First-principles data

LaSeF (P6₃/mmc, hexagonal)
functional: r²SCAN
calculated band gap: 2.14 eV
experiment: band gap = 2.81 eV (powder, diffuse reflectance)

RbSbS₂ (C2/c, monoclinic)
functional: HSE06
calculated band gap: 2.42 eV